Calculated properties

With SevenNet-l3i5 (machine-learned potential), we obtain for platinum bismuth antimonide (Pt4Bi7Sb) (space group No. 146) a formation enthalpy of -0.27 eV/atom.
Calculations on Hf5CN4 (space group I4/m) with PET-OMat-S (machine-learned potential) yield a bulk modulus B of 251 GPa.
With MS2, we obtain for wurtzite AlSb (+2.25% (0001) biaxial strain, out-of-plane dimension fixed) a calculated smallest direct gap of 1.182 eV. Measurements on unstrained AlSb (phase not stated) find a smallest direct gap of 2.3 eV (298 K, at zone centre).
Calculations on rock-salt TiC (space group Fm-3m) with r²SCAN+rVV10 yield a Poisson's ratio (Voigt–Reuss–Hill average) of 0.206, a polycrystalline P-wave velocity of 10.37 km s⁻¹, a speed of sound (shear waves, polycrystal) of 6.305 km s⁻¹ and a θ_D^el of 959.0 K. In experiments on it, the Poisson's ratio is 0.19, the longitudinal speed of sound is 10.12 km/s (ceramic, ultrasonic pulse-echo), the transverse speed of sound is 6.1 km/s (ceramic, 96% dense, pulse-echo ultrasonic) and the Debye temperature is 916 K (single crystal).
Calculations on AlVTe4 (space group I-4) with PET-OMat-S (machine-learned potential) (remark: without LO-TO splitting) yield a highest Γ-point phonon frequency of 306 cm^-1.
With PET-OMat-S (machine-learned potential), we obtain for fct PtFe (+0.5% isotropic strain within the (001) plane) (remark: without LO-TO splitting) a highest Γ-point phonon frequency of 241 cm^-1.
Calculations on Zn5Ge3O8 (space group No. 8) (under 1 GPa) with GLLB-SC yield an electron effective mass m* of 0.26 m0.
Calculations on RbH2PO3Te (space group No. 8) with PBEsol yield a V/N of 17.3 A^3/atom.
With PBEsol, we obtain for BiFeO3 (space group R3c) (+1% biaxial strain in the (0001) plane) (remark: not the ground state) a V/N of 11.6 A^3/atom. When unstrained BiFeO3 (R3c) is measured, the volume is 12.48 Å³/atom (diffraction).
With PBEsol, we obtain for Al8AsPSb6 (space group Amm2) a V/N of 27.2 A^3/atom.
Calculations on HfZrN2 (space group P-6m2) (+1.5% biaxial strain in the (11-20) plane) with PBE yield an electronic DOS in a window of about ±0.2 eV centered on the Fermi energy of 0.286 states/eV per atom, an E_strained − E_unstrained of 8.773 meV/atom and an average in-plane stress (σ_xx + σ_yy)/2 (tensile > 0) of 7.840 GPa.
With PBE0, we obtain for barium hafnium tin oxide (Ba3HfSn2O9) (space group No. 123) a calculated E_gap of 3.38 eV.
With MACE-MPA-0 (machine-learned potential), we obtain for magnesium zinc oxide (Mg2Zn3O5) (space group No. 160) a formation enthalpy of -2.04 eV/atom.
Calculations on CoCu2 intermetallic (space group No. 164) with EAM (force field) yield a softest optical mode frequency at q = 0 (negative if unstable) of 94.31 cm^-1.
With r²SCAN+D3(BJ), we obtain for Bi2O2Se (space group I4/mmm) an electron effective mass m* of 0.18 m0. Experiment gives Bi2O2Se (I4/mmm) an electron mass of 0.17 m_e (tetragonal anti-ThCr2Si2 type, single crystal, in the basal plane, Shubnikov-de Haas).
With PBE+U, we obtain for a sheet of CdMnCl4 (+2% uniaxial strain in its plane, at right angles to a shortest lattice vector, other dimensions held) a magnetic moment per atom of 0.83 μB per atom.
With r²SCAN+D4, we obtain for AgCuAs2Te2 (space group Pmn21) an electronic DOS in a window of about ±0.4 eV centered on the Fermi energy of 0.202 states/eV per atom.
Calculations on platinum nickel silicide (Pt3NiSi4) (space group No. 6) (-1% isotropic strain within the (001) plane) with PBEsol yield a unit cell dimension a of 5.407 Å, a unit cell dimension b of 3.491 Å, a c-axis lattice parameter of 5.937 Å, a mass density of 11.21 g/cm3, a mean NN distance of 2.369 Å and a minimum first-shell coordination distance d_min of Ni of 2.338 Å.
With SevenNet-0 (machine-learned potential), we obtain for Pb3Zr2O7 (space group I4/mmm) a softest optical mode frequency at q = 0 (negative if unstable) of -114.9 cm^-1.
Calculations on molybdenum rhenium sulfide (MoReS4) (space group No. 187) with PBE (remark: doubtful: it includes the strain energy of another functional's geometry) yield a formation enthalpy of -0.55 eV/atom.
With GFN1-xTB (tight binding), we obtain for Ge3Sn (space group No. 115) a second-order elastic constant C44 of 32.18 GPa, a Poisson's ratio (Voigt–Reuss–Hill average) of 0.327, a Vickers hardness (empirical model) of 4.067 GPa, a polycrystalline P-wave velocity of 4.422 km s⁻¹, a speed of sound (shear waves, polycrystal) of 2.241 km s⁻¹ and a θ_D^el of 252.3 K.
Calculations on IrRhCu6 intermetallic (space group No. 187) (under 12 GPa) with PBEsol yield a unit cell dimension a of 5.089 Å, a c-axis lattice parameter of 4.116 Å, a mass density of 12.17 g/cm3, a mean NN distance of 2.515 Å, a minimum first-shell coordination distance d_min of Rh of 2.543 Å and a longest Rh–neighbour distance in the first coordination sphere of 2.544 Å.
With PET-MAD-S 1.6 (machine-learned potential), we obtain for cubic perovskite AlBiO3 (under 2 GPa) a V/N of 10.5 A^3/atom.
With PBE0@PBE, we obtain for cesium strontium chloride (CsSrCl3) (space group No. 8) (uniaxial strain ε = -1.5% along [100]) a calculated E_gap of 7.19 eV.
Calculations on Ag5CuSn2 intermetallic (space group No. 25) (uniaxial strain ε = +1% along [010]) with r²SCAN yield a V/N of 18.1 A^3/atom.
With MACE-MPA-0+D3(BJ) (machine-learned potential), we obtain for BiBa6Na2AsO12 (space group No. 148) a bulk modulus B of 77 GPa.
With PBE, we obtain for Ho2FeSi3 (space group P63/mmc) a unit cell dimension a of 8.040 Å and a c-axis lattice parameter of 7.826 Å.
Calculations on MgGeO2 (space group No. 99) with rev-vdW-DF2 (remark: doubtful) yield a hole effective mass m_h* harmonically averaged over directions of 1.669 m0.
With r²SCAN, we obtain for Hf3SnO8 (space group P4/mmm) a V/N of 10.8 A^3/atom.
With BLYP, we obtain for hafnium zirconium oxide (Hf3ZrO8) (space group No. 38) (+3% [001] uniaxial strain, lateral dimensions fixed) a calculated smallest direct gap of 4.347 eV.
Calculations on tungsten ruthenium iridium oxide (W2RuIrO8) (space group No. 35) with PW91 (remark: doubtful) yield an electronic DOS in a window of about ±0.4 eV centered on the Fermi energy of 0.355 states/eV per atom.
Calculations on scandium manganese bismuth oxide (Sc2MnBiO6) (space group No. 146) with SevenNet-0 (machine-learned potential) yield a softest optical mode frequency at q = 0 (negative if unstable) of -113.8 cm^-1.